compound, symmetry, system, measured, method, remark, result
Sr2CeO4 (010), No. 55, thickness t = 5.1 Å, -, HSE06 hybrid DFT, -, theoretical Eg (direct) 4.035 eV
Ba3Sr2Nb4O15, P3m1, -, -, HSE06 hybrid DFT, -, E_form -3.07 eV atom⁻¹
Ag3Cu (0001), No. 194, thickness t = 9.1 Å, -, DFT (PBEsol), -, surface energy per unit area 1.05 J m⁻²
BaAuSn3 (100), No. 107, thickness t = 7.5 Å, -, r2SCAN meta-GGA, -, work function 3.77 eV
PtNi2Si3 (11-20), No. 160, thickness t = 3.7 Å, -, HSE06 hybrid DFT, doubtful: it includes the strain energy of another functional's geometry, surface energy per unit area 1.38 J m⁻²
β-ZrSi, -, "Hf_Zr, substitution level 1/12", -, optB88-vdW, doubtful: it includes the strain energy of another functional's geometry, ΔE_sub 0.26 eV
RhCo2Pt, No. 123, "neutral V_Pt, cell size N_atoms = 32", -, r2SCAN meta-GGA, -, average displacement of first-nearest-neighbor atoms away from the defect site -0.057 Å; displacement d_max of the most displaced host atom 0.059 Å
Li2AgAsSe4, No. 121, -, -, HSE06 hybrid DFT, -, electron band mass 0.48 m_e
LaAuSb, No. 194, -, "a = 4.638, c = 16.831 Å (295 K, diffraction)", r2SCAN meta-GGA, -, a-axis length 4.687 Å; unit-cell edge length c 17.12 Å
Zr2Si, No. 140, "Ti_Zr, substitution level 1/16", -, r2SCAN meta-GGA, -, ΔE_sub 0.44 eV
Nb2W3Mo2, No. 166, "neutral V_W (next to 1 Mo, 3 Nb and 4 W), cell size N_atoms = 28", -, r2SCAN meta-GGA, -, "near-Fermi-level density of states (DOS, window half-width ≈ 0.4 eV) 0.582 states/eV per atom"
ordered Mg0.75Zn0.25O, No. 12, "neutral V_O (site 3 of 4), cell size N_atoms = 32", -, SCAN+rVV10, -, theoretical widest DOS gap near the Fermi level EF 1.469 eV; theoretical highest occupied to lowest unoccupied eigenvalue gap 1.469 eV
LaNbO4, No. 88, "Hf_Nb, doped with 25% hafnium", -, DFT (PBEsol), -, net spin magnetisation per cell 1 μ_B; largest atomic spin magnetic moment 0.121 μ_B
Mo2VSnS8, No. 156, "Bi_Mo (site 1 of 2), substitution level 1/6", -, vdW-DF-cx, doubtful, net spin magnetisation per cell 2.329 μ_B
RhNi4Al5 (110), No. 123, thickness t = 8.2 Å, -, DFT (PBEsol), -, work function 4.83 eV
Mg2NiGa8, No. 65, "Cd_Ga (site 2 of 3), substitution level 1/24", -, HSE06 hybrid DFT, -, "near-Fermi-level density of states (DOS, window half-width ≈ 0.4 eV) 0.302 states/eV per atom"
Y2SSe2, No. 63, "neutral He_i, 30-atom supercell, referenced to the pure elements", -, r²SCAN+D3(BJ), -, energy of formation 0.95 eV
Ti3SnN, Cmcm, -, -, HSE06 hybrid DFT, -, "near-Fermi-level density of states (DOS, window half-width ≈ 0.4 eV) 0.420 states/eV per atom"
TiP2O6F2, P-3, -, -, rVV10, -, E_form -2.66 eV atom⁻¹
KInTe2, I-42d, -, -, SevenNet-0 (machine-learned potential), doubtful: the cell is unstable against strain in DFT, C44 6.26 GPa; polycrystalline Poisson's ratio ν (Hill average) 0.333; longitudinal wave velocity of the polycrystalline aggregate 2.440 km/s; S-wave velocity of the polycrystalline material 1.221 km/s; Debye characteristic temperature from elastic data 117.6 K
Ag8As (100), No. 139, thickness t = 8.7 Å, -, HSE06 hybrid DFT, -, "near-Fermi-level density of states (DOS, window half-width ≈ 0.2 eV) 0.302 states/eV per atom"
MgHfFe4, No. 216, "Ti_Hf, substitution level 1/4", -, optPBE-vdW, doubtful, "near-Fermi-level density of states (DOS, window half-width ≈ 0.4 eV) 0.903 states/eV per atom; electron spin polarization in an energy window around EF -2.49 %; net spin magnetisation per cell 23.53 μ_B; largest atomic spin magnetic moment 1.676 μ_B"
CaTiIrGa, No. 216, -, -, DFT (PBEsol), -, bulk modulus B 134 GPa
PH4I, No. 129, "Mo_P, substitution level 1/8", -, rVV10, -, net spin magnetisation per cell 1 μ_B
MgCdZnO3, No. 12, -, -, DFT (PBEsol), -, bulk modulus B 157 GPa
D019 Ti3In, No. 194, -, -, MVS, -, "near-Fermi-level density of states (DOS, window half-width ≈ 0.4 eV) 0.985 states/eV per atom"
TaNi, No. 129, -, -, DFT (PBEsol), -, lowest zone-center optical phonon frequency (negative if imaginary) 141.0 cm-1
thortveitite (Sc2Si2O7), -, "Br_O (site 3 of 3), substitution level 1/21", -, mBEEF, -, net spin magnetisation per cell 1 μ_B; largest atomic spin magnetic moment 0.401 μ_B
ordered CuIn0.5Al0.5SSe (100), No. 5, thickness t = 5.5 Å, -, HSE06 hybrid DFT, -, ionization potential (IP) 5.52 eV
TaIr2Cu, No. 123, -, -, DFT (PBEsol), -, "near-Fermi-level density of states (DOS, window half-width ≈ 0.4 eV) 0.295 states/eV per atom"
HfTaC2, R-3m, "Nb substituting for Ta, 1 in 7", -, r2SCAN meta-GGA, -, a-axis length 3.208 Å; unit-cell edge length c 15.79 Å; mean dopant–neighbour distance over the 6 closest atoms 2.259 Å; volumetric strain based on volume per atom 0.088 %
MnWO4, No. 63, -, -, PBEsol+DMFT, not the ground state, maximum long-time d-shell magnetic moment in the paramagnetic phase 4.830 μ_B; largest instantaneous d-shell magnetic moment 4.848 μ_B